First-principles data

* ordered Al$_{0.5}$Ga$_{0.5}$N (No. 123): DFT (PBEsol) cell volume per atom 8.9 Å³ per atom
* In2AlAs2Sb (Imm2), (100) surface, 8.5 Å film: PW91 VBM depth below vacuum 4.89 eV
* Cd$_2$V$_2$O$_7$ (No. 12): DFT-LDA cell volume per atom 13.4 Å³ per atom; vs lab value: Cd2V2O7 (P-1): volume = 12.79 Å³/atom (296 K, diffraction)
* HfZrGe2O8 (I-4m2): DFT (PBEsol) cell volume per atom 11.7 Å³ per atom
* GaSb (110), 13.2 Å thick film: PW91 (remark: doubtful: it includes the strain energy of another functional's geometry) surface energy γ 0.48 J/m2
* ordered Zr$_{0.5}$Hf$_{0.5}$O$_2$ (No. 119), Bi incorporated on the Hf sublattice, 1 out of 5: DFT (PBE) a-axis length 4.049 angstrom, unit-cell parameter c 10.83 angstrom, average distance from the impurity site to the 6 nearest atoms 2.232 angstrom, relative change in mean atomic volume 2.522 %
* alpha-Sn: DFT (PBE) a-axis length 6.655 angstrom, calculated density 5.349 g/cm3, mean NN distance 2.882 angstrom, mean Sn–neighbor distance (4 nearest neighbors) 2.882 angstrom; vs lab value: a = 6.46 Å (diamond, gray tin), density = 5.7 g/cm³ (grey (diamond structure))
* Hg$_3$AsSe$_3$SI (No. 186), 2D sheet, number of layers: 3: r²SCAN+D3(BJ) directionally averaged hole effective mass (harmonic mean) 0.519 m0
* YSc4N5 (C2/m), (100) surface, 4.7 Å film: DFT (PBE) surface energy γ 3.04 J/m2
* ordered CoSi$_{0.25}$Ge$_{0.75}$ (No. 229): DFT (PBEsol) calculated density 8.627 g/cm3, mean NN distance 2.469 angstrom, a-axis length 5.703 angstrom, mean Si–neighbor distance (8 nearest neighbors) 2.469 angstrom, mean Ge–neighbor distance (8 nearest neighbors) 2.469 angstrom
* MnBi (10$\bar{1}$0) (No. 194), 14.9 Å thick film: DFT (PBEsol) net magnetization 1.78 Bohr magnetons per atom
* ordered Si$_{0.5}$Sn$_{0.5}$ (No. 8): r2SCAN meta-GGA electronic DOS in a window of about ±0.2 eV centered on the Fermi energy 0.030 states/eV per atom